At the HSE06 level, the (001) surface plane of Zr2Ni7 (C2/m) (17.9 Å film) shows a work function Φ of 4.7 eV.

At the HSE06 level, the (100) surface plane of PtSnS (Pca21) (6.1 Å film) shows an average nearest-neighbor distance of 2.385 Å, a film thickness (nucleus to nucleus) of 4.395 Å and a shortest interatomic distance d_min of 2.369 Å.

According to PBEsol, Ba2Au (I4/mmm) has a N(E) within ~0.4 eV of E_F of 0.880 states/eV per atom.

According to r²SCAN, the (10-11) surface plane of SrLa2 (P-3m1) (18.6 Å film) has a N(E) within ~0.2 eV of E_F of 1.500 states/eV per atom.

According to PBEsol, the (001) surface plane of Pd3Cu2 (P4/mmm) (9.0 Å film) has a surface energy per unit area of 1.9 J m-2.

At the r²SCAN level, AlInO3 (C2/m) shows an effective mass of electrons of 0.31 m0.

At the optPBE-vdW level, a (110) film of Mg2YAg (about 7 Å thick) shows a N(E) within ~0.2 eV of E_F of 0.896 states/eV per atom.

At the HISS level, the (10-10) surface of CaZnGe (P-62m) (6.0 Å film) shows a computed band gap of 0.0 eV.

According to MACE-MPA-0+D3(BJ) (machine-learned potential), a substitutional Lu impurity at the Hf site (Lu_{Hf}) (site 3 of 4) in Hf4SSe3Te4 (Pm) (1 in 8) has a substitution energy of -0.5 eV.

When undoped CuBS2 (I-42d) is measured, the band gap is 3.61 eV (powder, UV-Vis diffuse reflectance). At the DD-RSH-CAM level, Ni substituting for B in CuBS2 (I-42d) (1 in 10) (remark: doubtful: the moment doesn't fit the electron count, so bands are partly filled on this k-mesh) shows a computed width of the largest electronic gap close to E_F of 2.307 eV, a computed HOMO-LUMO energy gap ΔE_HL of 0.000 eV, a cell spin magnetic moment of 2.75 μB and a largest atomic spin magnetic moment of 1.754 μB.

According to PBEsol, a substitutional Br impurity at the Se site (Br_{Se}) in BaYAgS2Se (Cmcm) (1 in 6) has a substitution energy of 0.7 eV.

At the LDA level, Ba2Ta2O7 (C2/m) shows a computed width of the largest electronic gap close to E_F of 4.046 eV and a computed HOMO-LUMO energy gap ΔE_HL of 4.046 eV.

According to PBEsol, TiMoN (P4/nmm) has a V/N of 12 A^3/atom.

At the PBEsol level, the (100) surface plane of Sc2Au2Zn3 (C2/m) (8.8 Å film) shows a work function Φ of 3.7 eV.

At the PBEsol level, FeRuCo8Cu6 (Fmmm) shows a density of 9.488 g/cc, an average nearest-neighbor distance of 2.466 Å, a cell parameter a of 7.010 Å, a b lattice parameter of 7.213 Å, a c-axis length of 13.98 Å and an average distance d_avg from Ru to the 12 nearest atoms of 2.516 Å.

At the rVV10 level, a neutral Te vacancy defect (Va_{Te}) (site 2 of 8) in WMo2VTe8 (P3m1) (36-atom cell) shows a cell spin magnetic moment of 4.977 μB and a largest atomic spin magnetic moment of 1.018 μB.

At the HSE06 level, Ba5Bi2O2 (C2/m) (remark: doubtful) shows an effective mass of electrons of 0.65 m0.

At the LDA level, W2C (P-31m) shows a N(E) within ~0.4 eV of E_F of 0.558 states/eV per atom.

At the vdW-DF-cx level, a neutral H interstitial in Y3Ir2In4 (P-6) (27-atom cell) shows a N(E) within ~0.4 eV of E_F of 0.555 states/eV per atom.

At the SCAN+rVV10 level, the (100) surface plane of CaAgCuSi2 (I-4m2) (6.2 Å film) (remark: doubtful) shows a work function Φ of 4.1 eV.

According to MS1, vacancy-ordered double perovskite Rb2ZrCl6 (Fm-3m) has an E_form of -2.1 eV/atom.

According to WC, Pb substituting for Cd in zinc-blende CdTe (F-43m) (1 in 16) (remark: doubtful: it includes the strain energy of another functional's geometry) has a substitution energy of 0.8 eV.

According to HSE06, the (110) surface plane of TiGeO4 (C2/m) (3.5 Å film) has an EA of 4.2 eV.

According to PBEsol, a neutral Sc vacancy defect (Vac_{Sc}) in Y3ScO6 (Cmc21) (40-atom cell, from the pure elements) has an E_f of 12.2 eV.